{"compound": "MoS2", "system": "freestanding sheet", "method": "PET-OMat-S (machine-learned potential)", "lowest zone-center optical phonon frequency (negative if imaginary) [cm⁻¹]": 274.6}
{"compound": "monoclinic Cu5Ni3", "space_group": "Cm", "system": "biaxially strained by +2.25% in the (001) plane, cell otherwise fixed", "method": "DFT (PBEsol)", "mean nearest-neighbor separation [Å]": 2.476, "smallest first-neighbour distance of copper [Å]": 2.480, "distance from Cu to its farthest first-shell neighbor [Å]": 2.573}
{"compound": "orthorhombic Hg3Mg2Te5", "space_group": "Imm2", "method": "DFT (PBEsol)", "hole eff. mass (directional harmonic avg.) [m0]": 0.101}
{"compound": "orthorhombic Pb2ZrBaSe7", "space_group": "Imma", "method": "DFT (PBEsol)", "distance from Se to its farthest first-shell neighbor [Å]": 3.170}
{"compound": "tetragonal AlIn2As3", "space_group": "I-4m2", "method": "GW (G₀W₀@PBE)", "calculated band gap Eg [eV]": 0.94}
{"compound": "orthorhombic Ge2SnSe2Te", "space_group": "Imm2", "method": "DFT (PBE)", "remark": "doubtful: it includes the strain energy of another functional's geometry", "ΔEf [eV/atom]": -0.22}
{"compound": "rhombohedral AlGaNP", "space_group": "R3m", "system": "at 2 gigapascals", "method": "PW91", "calculated band gap Eg [eV]": 0.00}
{"compound": "TiN", "method": "DFT (r2SCAN)", "density of states within about 0.2 eV of the Fermi energy [states/eV per atom]": 0.407, "average Fermi velocity [10⁵ m/s]": 7.313}
{"compound": "rock-salt ZrN", "space_group": "Fm-3m", "system": "+3% biaxial strain in the (001) plane, other dimensions held", "method": "MACE-MPA-0 (machine-learned potential)", "remark": "without LO-TO splitting", "highest optical phonon frequency at Γ [cm⁻¹]": 391}
{"compound": "KRhIn", "space_group": "F-43m", "method": "SevenNet-0 (machine-learned potential)", "ΔEf [eV/atom]": 0.25}
{"compound": "orthorhombic GaCsOSe", "space_group": "Pmm2", "system": "at 1.5 gigapascals", "method": "MACE-MPA-0 (machine-learned potential)", "average volume per atom [Å³ per atom]": 25.3}
{"compound": "trigonal AlIn5N5P", "space_group": "P3m1", "method": "MACE-MPA-0 (machine-learned potential)", "bulk modulus B0 [GPa]": 109}
{"compound": "tetragonal MoTiSr2O6", "space_group": "I4/m", "method": "DFT (PBEsol)", "cell length a [Å]": 5.543, "c lattice constant [Å]": 7.843, "mass density [g/cm3]": 5.721, "mean nearest-neighbor separation [Å]": 2.114}
{"compound": "AlB2-type HfB2", "space_group": "P6/mmm", "system": "+1.5% [0001] uniaxial strain", "method": "PET-OMat-S (machine-learned potential)", "remark": "without LO-TO splitting", "highest optical phonon frequency at Γ [cm⁻¹]": 801}
{"compound": "Ta2NbWS8", "space_group": "P-1", "method": "PET-MAD-S 1.6 (machine-learned potential)", "average volume per atom [Å³ per atom]": 19.0}
{"compound": "WSeTe", "system": "freestanding sheet, in-plane strain: +3%, biaxial", "method": "MACE-MPA-0 (machine-learned potential)", "E(ε) − E(0) [meV/atom]": 26.62, "average in-plane stress σ2D (+ tensile, − compressive) [N/m]": 3.988}
{"compound": "monoclinic Ni2CoRu", "space_group": "C2/m", "system": "constrained to the FeCoNi2 lattice", "method": "DFT-LDA", "mean nearest-neighbor separation [Å]": 2.410, "average distance from the Ru site to its 12 nearest neighbors [Å]": 2.438}
{"compound": "orthorhombic Sn2LaKO6", "space_group": "Amm2", "system": "at 4 gigapascals", "method": "DFT (PBE)", "remark": "doubtful", "calculated band gap Eg [eV]": 1.44}
{"compound": "alpha-Ti", "space_group": "P63/mmc", "method": "revPBE", "average volume per atom [Å³ per atom]": 17.7, "observed": "volume 17.66 Å³/atom (diffraction)"}
{"compound": "rhombohedral AlB4N5", "space_group": "R3m", "method": "DFT (PBEsol)", "remark": "without LO-TO splitting", "highest optical phonon frequency at Γ [cm⁻¹]": 1246}
{"compound": "orthorhombic InAl2YN4", "space_group": "Cmmm", "method": "DFT (PBE)", "average volume per atom [Å³ per atom]": 11.6}
{"compound": "cubic PbZrO3", "space_group": "Pm-3m", "method": "DFT (r2SCAN)", "cell length a [Å]": 4.160, "mass density [g/cm3]": 7.993, "mean nearest-neighbor separation [Å]": 2.252, "observed": "a = 4.15 Å (cubic, 573 K), density 7.9826 g/cm³ (cubic perovskite, 520 K, X-ray density from lattice constant)"}
{"compound": "trigonal Zn3Hg3S5Se", "space_group": "P3m1", "system": "biaxial ε∥ = +1%, (0001) plane", "method": "DFT (PBEsol)", "perpendicular strain ε⊥ along the (0001) normal [%]": -0.722}
{"compound": "monoclinic NiIrTi2Si2", "space_group": "P21/m", "system": "-0.75% [001] uniaxial strain", "method": "DFT (PBE)", "average volume per atom [Å³ per atom]": 13.9}
{"compound": "monoclinic TiGe3O8", "space_group": "C2/m", "method": "PBE0", "calculated Eg^dir [eV]": 4.471}
{"compound": "hexagonal Ag3Ca3AsP2", "space_group": "P-62m", "system": "P-62m atomic arrangement with 67% mixed pairs", "method": "DFT (PBEsol)", "calculated band gap Eg [eV]": 0.00}
{"compound": "hexagonal GaN", "space_group": "P63/mmc", "method": "DFT (PBE)", "mass density [g/cm3]": 5.948, "mean nearest-neighbor separation [Å]": 1.920, "cell length a [Å]": 3.325, "c lattice constant [Å]": 4.884, "d_min(Ga–any atom) [Å]": 1.920, "observed": "GaN (P63mc): density 6.095 g/cm³"}
{"compound": "rhombohedral Al2GaInO6", "space_group": "R3", "system": "-3% [11-20] uniaxial strain", "method": "HSE06@PBE", "calculated band gap Eg [eV]": 4.81}
{"compound": "cubic Pt3Fe5", "space_group": "Im-3m", "method": "MACE-MPA-0 (machine-learned potential)", "remark": "without LO-TO splitting", "highest optical phonon frequency at Γ [cm⁻¹]": 248}
{"compound": "cubic Nb2CN", "space_group": "Fd-3m", "method": "PET-OMat-S (machine-learned potential)", "average volume per atom [Å³ per atom]": 11.3}
{"compound": "tetragonal Sc3GaN4", "space_group": "P4/mmm", "method": "PET-OMat-S (machine-learned potential)", "average volume per atom [Å³ per atom]": 11.2}
{"compound": "rhombohedral PbSb2S2Te2", "space_group": "R3m", "method": "r2SCAN+rVV10", "calculated band gap Eg [eV]": 0.00}